Computed values

r²SCAN+rVV10 predicts that MoF4 [Fddd] (nonmagnetic calculation) has a volume of 11.4 Å³/atom.

r2SCAN predicts that PbSn(BO3)2 [P-31c] has a volume of 12.2 Å³/atom.

When ZrBr (R-3m) is measured, the volume is 24.86 Å³/atom (diffraction). PBE gives ZrBr [P2_1/m] a volume of 27.2 Å³/atom.

r2SCAN predicts that FeCo2B3 [Pnma] has a volume of 7.7 Å³/atom.